Calculated properties

Task: estimate the GGA-PBEsol result for Cd₂ZnTe₃ (Cmc2₁, #36).
Answer: electron band mass 0.07 m₀

Task: estimate the DFT-LDA result for Pb4SSe2Te (Pmmm).
Answer: E_f -0.48 eV/atom

Task: estimate the GGA-PBE result for the (010) surface of CoFe (Amm2) (4.0 Å film).
Answer: mean NN distance 2.374 angstrom, z_max − z_min of the slab's atomic positions 2.160 angstrom and closest atom–atom distance 2.326 angstrom

Task: estimate the PBEsol+D3(BJ) result for the (100) Cd₅Se₃Te₂ surface (Imm2, #44) (film thickness 9.0 Å).
Answer: ionization potential 5.62 eV

Task: estimate the GGA-PBEsol result for lead on the antimony site (Pb_Sb) (site 2 of 2) in a sheet of GeSb₂Te₄ (GST-124) (x_Pb = 25%) (remark: doubtful).
Answer: vacuum work function 4.91 eV

Q: What does GGA-PBEsol give for Al₂Ga₄P₃As₃ (P1, #1)?
A: The ρ is 4.198 g/cm³, the mean NN distance is 2.383 angstrom, the unit-cell edge length a is 6.803 angstrom, the b is 6.804 angstrom, the unit cell dimension c is 6.807 angstrom and the mean nearest-neighbour (NN) distance of aluminum for a coordination number of 4 is 2.409 angstrom.

Q: What does GGA-PBEsol give for nitrogen on the oxygen site (N_O) (next to 2 Ti) in Pb₂ZrTiO₆ (lead zirconate titanate 50/50) (Pmm2, #25) (sublattice concentration 1/24)?
A: The unit-cell edge length a is 4.019 angstrom, the b is 7.914 angstrom, the unit cell dimension c is 4.281 angstrom, the ⟨d⟩ from the doped site to its 2 NNs is 2.074 angstrom and the lattice volume change on a per-atom basis is 0.215 %.

Task: estimate the PBEsol+D3(BJ) result for a neutral silicon-site vacancy (V_Si) (site 1 of 2) in Ge₃Si₃N₈ (C2, #5) (simulation box of 28 atoms).
Answer: net magnetic moment of the simulation cell (spin only) 4 Bohr magnetons and max. atomic spin moment ms 0.242 Bohr magnetons

Task: estimate the PBE+D3 result for a sheet of Sb₂Te₃ (antimony tritelluride) (Pnma, #62) (1 monolayer).
Answer: E_f 0.01 eV/atom

Q: What does GGA-PBEsol give for the (110) zinc-blende SiGe surface (F-43m, #216) (H-terminated 3.9 Å slab)?
A: The ionization potential is 4.97 eV.

Task: estimate the GGA-PBEsol result for the (11-20) surface of Cd3S2Se (P-3m1) (7.7 Å film).
Answer: ionization potential 5.13 eV

Task: estimate the PW91 result for a neutral O interstitial in Pt (Fm-3m) (27-atom cell, from the pure elements) (remark: doubtful: it includes the strain energy of another functional's geometry).
Answer: energy of formation 2.50 eV

Q: What does HSE06 hybrid DFT give for the (11-20) Pb₃S₂Se surface (P-3m1, #164) (film thickness 4.2 Å)?
A: The calculated min. direct gap is 2.512 eV.

Q: What does MACE-MPA-0 (machine-learned potential) give for WMo2 (Fmmm)?
A: The E_f is 0.00 eV/atom.

Task: estimate the vdW-DF-cx result for HfO2 (Pbca) (remark: doubtful: it includes the strain energy of another functional's geometry).
Answer: E_f -3.74 eV/atom
Experimentally, HfO2 (monoclinic, P21/c) has a formation enthalpy of -1144.7 kJ/mol (298 K).

Q: What does GGA-PBEsol give for the (110) L10 NiFe surface (film thickness 3.5 Å)?
A: The E_surf is 2.73 J/m².

Q: What does GGA-PBE give for Cl substituting for S (site 2 of 2) in 4H-ZnS (P63mc) (under +2.4% of biaxial strain in the (0001) plane, 25% Cl)?
A: The unit-cell edge length a is 3.941 angstrom, the unit cell dimension c is 13.37 angstrom, the ⟨d⟩ from the doped site to its 4 NNs is 2.677 angstrom and the lattice volume change on a per-atom basis is 7.642 %.

Task: estimate the r2SCAN meta-GGA result for the (001) surface of α-PbO2-type SnO2 (Pbcn) (13.1 Å film).
Answer: mean NN distance 2.024 angstrom, z_max − z_min of the slab's atomic positions 12.34 angstrom and closest atom–atom distance 1.973 angstrom

Task: estimate the GGA-PBE result for AlTaO₄ (aluminum orthotantalate) (C2/m, #12).
Answer: cell volume per atom 12.1 Å^3/atom
Experimentally, it has a volume of 11.73 Å³/atom (diffraction).

Task: estimate the HSEsol result for a sheet of CdCl2-type cadmium dibromide (R-3m, #166) (layer count 3).
Answer: calculated energy band gap 4.10 eV
In experiments on bulk CdBr2 (R-3m), the band gap is 4.5 eV.

Q: What does PBEsol0 give for Pb₃SnTe₃S (P4/mmm, #123)?
A: The calculated energy band gap is 1.08 eV.

Q: What does DFT-LDA give for Zn substituting for Co in CoAgAl4 (R-3m) (1 in 4) (remark: doubtful: it includes the strain energy of another functional's geometry)?
A: The ΔE_sub is 1.02 eV.

Q: What does GGA-PBE give for a (110) film of GaN (gallium mononitride) (~10 Å thick, outermost Ga replaced by Al)?
A: The electron affinity is 3.62 eV.

Q: What does DFT-LDA give for a neutral selenium-site vacancy (V_Se) in a sheet of Al₂SeS (simulation box of 36 atoms) (remark: doubtful)?
A: The electron affinity is 4.55 eV.